{"formula": "yttrium chromium molybdenum oxide Y16CrMo15O48", "sg": "P-1, triclinic", "xc": "r2SCAN+U", "maximum local magnetic moment [Bohr magnetons]": 2.40, "μ0M [T]": 0.00, "magnetic energy difference ΔE = E_other − EFM (lowest-energy other order) [meV per magnetic atom]": -55}
{"formula": "HoThCo4", "sg": "F-43m", "xc": "DFT-r2SCAN", "mean atomic volume [A^3/atom]": 15.6}
{"formula": "aluminum telluride AlTe", "sg": "P6_3/mmc, hexagonal", "case": "face: (2 1 3)", "xc": "a learned potential, on slabs that it relaxed and DFT didn't", "area-weighted surface energy of the Wulff shape (MLIP-relaxed slabs, no DFT relaxation) [J m⁻²]": 0.26, "area fraction of the dominant facet family in the Wulff shape (MLIP-relaxed slabs, no DFT relaxation) [%]": 70, "Wulff shape flatness (MLIP-relaxed slabs, no DFT relaxation)": 5.02, "Wulff shape elongation (MLIP-relaxed slabs, no DFT relaxation)": 1, "sphericity of the equilibrium crystal shape from slabs relaxed with a machine-learning potential rather than DFT": 0.63, "area fraction of {213} facets in the Wulff shape (MLIP-relaxed slabs, no DFT relaxation) [%]": 12}
{"formula": "Fe5Al6 intermetallic", "sg": "Immm, orthorhombic", "case": "(1 0 0) surface", "xc": "DFT-r2SCAN", "electron work function [eV]": 4.47}
{"formula": "HfTi2N2", "sg": "Immm", "xc": "r2SCAN, for its lowest face", "surface formation energy per unit area [J m⁻²]": 1.82, "work function Φ [eV]": 3.23}
{"formula": "B6O13Zn4", "sg": "I-43m, cubic", "xc": "DFT-HSE06", "calculated electronic band gap [eV]": 5.48, "experiment": "band gap = 5.71 eV (UV cutoff edge in transmission)"}
{"formula": "GeMg2O4", "sg": "P4_122, tetragonal", "xc": "DFT-r2SCAN", "magnetic moment [μB/atom]": 0.00}
{"formula": "RhSbAs", "sg": "P21/c", "xc": "DFT-r2SCAN", "electronic contribution to the dielectric constant from r2SCAN": 25.39}
{"formula": "yttrium boride YB12", "sg": "Fm-3m, cubic", "xc": "r2SCAN+rVV10", "magnetic moment [μB/atom]": 0.00}
{"formula": "barium gold silicide BaAu3Si2", "sg": "Pnma, orthorhombic", "xc": "DFT-r2SCAN", "mass per unit volume [g/cm3]": 9.74, "energy relative to competing phases [meV per atom]": 132, "crystal binding energy relative to isolated atoms [eV/atom]": 3.97, "total DOS at the Fermi energy [per eV per atom]": 0.22}
{"formula": "BeCa2O7Si2", "sg": "P-42_1m, tetragonal", "xc": "DFT-HSE06", "calculated electronic band gap [eV]": 6.93}
{"formula": "Sr7PbRh8Te8O48", "sg": "P1", "xc": "DFT-r2SCAN", "mean atomic volume [A^3/atom]": 14.1}
{"formula": "Ca7NaO16", "sg": "P1, triclinic", "xc": "r2SCAN0", "mean atomic volume [A^3/atom]": 12.4}
{"formula": "CaZn2Ga", "sg": "Amm2", "case": "(001) surface", "xc": "DFT-r2SCAN", "surface energy per unit area [J m⁻²]": 0.84}
{"formula": "Mg2SeS", "sg": "P-4m2", "xc": "r2SCAN+rVV10", "ΔHf [eV/atom]": -1.54}
{"formula": "Al4NSb3", "sg": "P-43m, cubic", "xc": "DFT-r2SCAN", "shear modulus [GPa]": 23, "elastic modulus [GPa]": 63}
{"formula": "LiNO2·H2O", "sg": "P2_1/c, monoclinic", "xc": "r2SCAN+D4", "mass per unit volume [g/cm3]": 1.69, "energy relative to competing phases [meV per atom]": 75, "experiment": "LiNO2(H2O) (phase not stated): density = 1.615 g/cm³ (273 K)"}
{"formula": "KZr2(AsO4)3", "sg": "R-3c", "xc": "DFT-HSE06", "calculated minimum direct band gap [eV]": 6.29}
{"formula": "rubidium lithium yttrium fluoride Rb2LiYF6", "sg": "Fm-3m, cubic", "xc": "DFT-HSE06", "calculated electronic band gap [eV]": 9.35}
{"formula": "Rb4CaBr6", "sg": "R-3c", "xc": "DFT-r2SCAN", "bulk modulus K [GPa]": 14}
{"formula": "tantalum vanadium iodide TaVI6", "sg": "P-31m, trigonal", "xc": "DFT-HSE06", "calculated minimum direct band gap [eV]": 0.89, "calculated electronic band gap Eg with SOC included [eV]": 0.83}
{"formula": "CoSnAs", "sg": "P21/c", "xc": "r2SCAN+rVV10", "mass per unit volume [g/cm3]": 7.92, "energy relative to competing phases [meV per atom]": 48, "crystal binding energy relative to isolated atoms [eV/atom]": 3.94, "total DOS at the Fermi energy [per eV per atom]": 0.47}
{"formula": "Th2AuGa3 intermetallic", "sg": "P-6m2, hexagonal", "xc": "DFT-r2SCAN", "shear modulus [GPa]": 48, "elastic modulus [GPa]": 124}
{"formula": "manganese tungsten oxide Mn3WO6", "sg": "R-3, rhombohedral", "xc": "DFT-r2SCAN", "shear modulus [GPa]": 47, "elastic modulus [GPa]": 127}